Simulation summary

r2SCAN+rVV10 gives ClI3Pt2 (space group No. 14) a mean atomic volume of 30.0 Å3/atom.
DFT (PBE) gives CuAl2-type FeGe2 a mean atomic volume of 14.4 Å3/atom.
r2SCAN meta-GGA predicts that Al2GdO6Y (space group No. 31) has a mean atomic volume of 10.3 Å3/atom.
r2SCAN meta-GGA predicts that AcCsMo2O8 (space group No. 87) has a mean atomic volume of 18.4 Å3/atom.
r2SCAN meta-GGA predicts that CoFeGa2 (space group No. 139) has a mean atomic volume of 12.2 Å3/atom.
r2SCAN meta-GGA predicts that NiPtGe (space group P4/nmm) has a mean atomic volume of 14.8 Å3/atom.
r2SCAN+rVV10 predicts that AgGaTeS (space group Pmm2) has a mean atomic volume of 25.4 Å3/atom.
r2SCAN+rVV10 gives Cu2PbS4Si (space group No. 40) a mean atomic volume of 19.8 Å3/atom.
r2SCAN meta-GGA predicts that GaNiYb (space group No. 62) has a mean atomic volume of 17.4 Å3/atom.
DFT (PBEsol) gives Al2LuPd (space group No. 63) a mean atomic volume of 17.9 Å3/atom.
r2SCAN+D4 predicts that Bi2ClLaO4 (space group No. 123) has a mean atomic volume of 17.7 Å3/atom.
r2SCAN meta-GGA predicts that Ag6Ba2S5 (space group No. 2) has a mean atomic volume of 23.3 Å3/atom.
r2SCAN meta-GGA gives CK2N2 (space group No. 12) a mean atomic volume of 17.9 Å3/atom.
r2SCAN+rVV10 gives Bi2PbS4 (space group No. 166) a mean atomic volume of 26.2 Å3/atom. In the lab, Bi2PbS4 (Pnma) shows a volume of 24.86 Å³/atom (diffraction).
r2SCAN+rVV10 gives Cl4Cs2Sn (space group No. 41) a mean atomic volume of 37.0 Å3/atom.
r2SCAN+rVV10 predicts that BiHfZr (space group No. 129) has a mean atomic volume of 24.2 Å3/atom.